Within r2SCAN, InGaB2P3Sb in Cm, #8 is found to have a calculated band gap of 0.00 eV.

RbIF2 in C2/m, #12 was studied in vdW-DF2, where its calculated band gap equals 1.56 eV.

VAsP in C2/m, #12 was studied in r2SCAN, where its calculated band gap equals 0.00 eV.

Within r2SCAN+rVV10, BaSrLaRuO6 in R3, #146 (under uniaxial strain of +3% in the [11-20] direction) (remark: not the ground state) is found to have a calculated band gap of 1.01 eV.

Within r2SCAN50, ZnTiF6 in Fm-3m, #225 (under biaxial strain of +1.5% in the (001) plane) is found to have a calculated band gap of 10.91 eV.

Within LDA (VWN), HfS2 in Pa-3, #205 is found to have a calculated band gap of 0.34 eV. Experimentally, HfS2 (P-3m1) has a band gap of 1.96 eV (n-type).

Within DD-r2SCANH, Ni3V2O8 in Cmce, #64 is found to have a calculated band gap of 3.46 eV. Experiment gives Ni3V2O8 (Cmce) a band gap of 2.29 eV (Kagome staircase, single crystal, 300 K, optical absorption).

Within PBEsol, AuIrS2 in R-3m, #166 (under uniaxial strain of +1% in the [0001] direction) is found to have a calculated band gap of 0.92 eV.